We ran r²SCAN+D3(BJ) on W2SSe2Te in P3m1, No. 156 (P3m1 configuration, 13% heteroatomic pairs) and found that its volume per atom is 21 Å3/atom. We ran PET-OMat-S (machine-learned potential) on WMoO6 in Cmmm, No. 65 and found that its volume per atom is 15 Å3/atom. We ran PBEsol on TiCo2Al in P4/mmm, No. 123 and found that its volume per atom is 12 Å3/atom. We ran PBE on Ga7Sb6As in R3m and found that its volume per atom is 29 Å3/atom. When KCdSb in P4/nmm (+3% biaxial strain in the (001) plane) is calculated with PET-OMat-S (machine-learned potential), the volume per atom is 34 Å3/atom. We ran r2SCAN on B3N2Sb in P3m1, No. 156 and found that its volume per atom is 10 Å3/atom. When MnFeCo6 in P4/mmm, No. 123 (+2.4% equibiaxial strain in (100)) is calculated with PBEsol, the volume per atom is 11 Å3/atom. We ran r2SCAN on Pt and found that its volume per atom is 15 Å3/atom. As measured, it has a volume of 15.08 Å³/atom (diffraction). When EuCu4Ga2 in I4/mcm, No. 140 is calculated with PBE+U, the volume per atom is 17 Å3/atom. When Hf2CN in R-3m, No. 166 (-0.5% strain applied along the [100] axis) is calculated with CHGNet 0.3.0 (machine-learned potential), the volume per atom is 12 Å3/atom. When Cs2CdSnBr2Cl4 in I4/mmm, No. 139 is calculated with rev-vdW-DF2, the volume per atom is 34 Å3/atom. When Ga2AlSb3 in I-4m2, No. 119 is calculated with MACE-MPA-0 (machine-learned potential), the volume per atom is 30 Å3/atom. We ran MACE-MPA-0 (machine-learned potential) on Cd2SSe in P3m1, No. 156 (-1.2% equibiaxial strain in (0001)) and found that its volume per atom is 28 Å3/atom. When double perovskite Ca2TiSiO6 is calculated with PET-OMat-S (machine-learned potential), the volume per atom is 10 Å3/atom. In the lab, Ca2TiSiO6 (Fm-3m) shows a volume of 10.17 Å³/atom (diffraction). We ran SevenNet-l3i5 (machine-learned potential) on Cd4GeSiO8 in P3m1 and found that its volume per atom is 14 Å3/atom. When Li6WO6 in R-3, No. 148 is calculated with PET-MAD-S 1.6 (machine-learned potential), the volume per atom is 10 Å3/atom. We ran PBEsol on corundum-type Ga2O3 (+2% equibiaxial strain in (0001)) and found that its volume per atom is 10 Å3/atom. In the lab, unstrained Ga2O3 (C2/m) shows a volume of 10.44 Å³/atom (273 K, diffraction). When Hf3Ti3C4 in P3m1, No. 156 (pressurized to 4 GPa) is calculated with WC, the volume per atom is 13 Å3/atom. We ran r²SCAN+D3(BJ)-ATM on InAgOTe in P3m1 and found that its volume per atom is 22 Å3/atom. We ran PET-OMat-S (machine-learned potential) on SrRuO3 in Pnma and found that its volume per atom is 12 Å3/atom. As measured, SrRuO3 (Pnma) has a volume of 12.08 Å³/atom (diffraction). We ran optB88-vdW on MgB in P63/mmc, No. 194 and found that its volume per atom is 13 Å3/atom. We ran PBEsol on ScTaO4 in C2/m, No. 12 and found that its volume per atom is 14 Å3/atom. When SrPbCrNbO6 in F-43m, No. 216 is calculated with PET-OMat-S (machine-learned potential), the volume per atom is 13 Å3/atom. When HfTi6C7 in R-3m, No. 166 (pressurized to 4 GPa) is calculated with PBE, the volume per atom is 10 Å3/atom.